Computed values

Q: What does r2SCAN+D3(BJ)-ATM give for VZn3 [Fm-3m]?
A: The magnetic moment per atom is 0.59 Bohr magnetons per atom.

Q: What does DFT-PBEsol give for MoPt2Se4Te2 [C2/m]?
A: The magnetic moment per atom is 0.25 Bohr magnetons per atom.

Task: estimate the LDA (VWN) result for MnAu5 [P-62m].
Answer: magnetic moment per atom 0.71 Bohr magnetons per atom

Task: estimate the r2SCAN+SOC result for Ta5Fe [P4/mmm].
Answer: magnetic moment per atom 0.10 Bohr magnetons per atom

Task: estimate the WC result for TaPd2Ni [P4/mmm].
Answer: magnetic moment per atom 0.00 Bohr magnetons per atom

Q: What does r2SCAN+rVV10 give for 2H-VTe2?
A: The magnetic moment per atom is 0.33 Bohr magnetons per atom.

Q: What does WC give for TiAg [Pm-3m]?
A: The magnetic moment per atom is 0.49 Bohr magnetons per atom.

Q: What does WC give for Ta2W3Mn [R-3m]?
A: The magnetic moment per atom is 0.26 Bohr magnetons per atom.

Task: estimate the AM05 result for TiV2MoO6 [R3].
Answer: magnetic moment per atom 0.20 Bohr magnetons per atom

Q: What does mBEEF give for La2FeNiO6 [R-3]?
A: The magnetic moment per atom is 0.40 Bohr magnetons per atom.

Task: estimate the DFT-r2SCAN result for MnAlF5 [Immm].
Answer: magnetic moment per atom 0.71 Bohr magnetons per atom

Q: What does DFT-PBEsol give for Mo2WMn6Pt3 [C2/m]?
A: The magnetic moment per atom is 0.46 Bohr magnetons per atom.

Task: estimate the r2SCAN+D3(BJ) result for VSeBr [P21/m] (at 4 GPa).
Answer: magnetic moment per atom 0.67 Bohr magnetons per atom

Q: What does optB86b-vdW give for NbWMoO9 [P3m1]?
A: The magnetic moment per atom is 0.00 Bohr magnetons per atom.

Experimentally, unstrained Mn2CoIn (F-43m) has a saturation moment per atom of 0.475 μB (polycrystal, 5 K, SQUID).
Task: estimate the optPBE-vdW result for Mn2CoIn [F-43m] (-1.5% biaxial strain in the (111) plane, other dimensions held) (remark: not the ground state).
Answer: magnetic moment per atom 1.93 Bohr magnetons per atom

Task: estimate the r2SCAN+SOC result for PrInSe2 [Amm2].
Answer: magnetic moment per atom 0.53 Bohr magnetons per atom

Q: What does TPSS give for TaCo [Pm-3m] (remark: not the ground state)?
A: The magnetic moment per atom is 0.89 Bohr magnetons per atom.

Q: What does AM05 give for PdRuF6 [R-3] (+1% biaxial strain in the (0001) plane) (remark: doubtful: a missing or small moment may come from starting with too little spin, or none)?
A: The magnetic moment per atom is 0.19 Bohr magnetons per atom.

Q: What does PBEsol+SOC give for Cs2CoF6 [Fm-3m]?
A: The magnetic moment per atom is 0.11 Bohr magnetons per atom.

Task: estimate the DFT-HSE06 result for NiPd [R-3m] (on the lattice of NiCu).
Answer: magnetic moment per atom 0.65 Bohr magnetons per atom

Q: What does DFT-HSE06 give for CoPdAg2In [P3m1] (+2.4% biaxial strain in the (0001) plane)?
A: The magnetic moment per atom is 0.43 Bohr magnetons per atom.

Q: What does DD-r2SCANH give for NiSnF6 [R-3] (-2% uniaxial strain along [0001])?
A: The magnetic moment per atom is 0.25 Bohr magnetons per atom.

Q: What does DFT-r2SCAN give for Ca2Co3Au [R-3m] (+1% biaxial strain in the (10-10) plane)?
A: The magnetic moment per atom is 0.66 Bohr magnetons per atom.

Q: What does DFT-PBEsol give for VRuIrGa [F-43m] (at 4.5 GPa)?
A: The magnetic moment per atom is 0.24 Bohr magnetons per atom.

Q: What does DFT-r2SCAN give for BaCu3O4 [Cmmm] (+1.5% uniaxial strain along [001])?
A: The magnetic moment per atom is 0.12 Bohr magnetons per atom.

Task: estimate the vdW-DF-cx result for monoclinic wolframite-type CuWO4 [P2/c] (+2% biaxial strain in the (010) plane) (remark: not the ground state; doubtful: the run may have ended in a false, metastable or unconverged electronic or spin state).
Answer: magnetic moment per atom 0.00 Bohr magnetons per atom

Q: What does DFT (LDA) give for MoAg8 [I4/mmm] (remark: doubtful: the run may have ended in a false, metastable or unconverged electronic or spin state)?
A: The magnetic moment per atom is 0.00 Bohr magnetons per atom.

Task: estimate the DFT (LDA) result for Ag2MnGeS4 [I-4].
Answer: magnetic moment per atom 0.00 Bohr magnetons per atom

Q: What does DFT-r2SCAN give for MnO [P63mc] (on the lattice of CdO)?
A: The magnetic moment per atom is 2.50 Bohr magnetons per atom.

Q: What does TPSS give for TiAs [P-6m2] (-2% biaxial strain in the (0001) plane)?
A: The magnetic moment per atom is 0.39 Bohr magnetons per atom.

Q: What does vdW-DF-C09 give for CuNiGe3O8 [Cm] (-2.25% biaxial strain in the (100) plane)?
A: The magnetic moment per atom is 0.15 Bohr magnetons per atom.

Task: estimate the r2SCAN+D3(BJ) result for Fr2RhF5 [P4/mmm] (-2% biaxial strain in the (001) plane).
Answer: magnetic moment per atom 0.00 Bohr magnetons per atom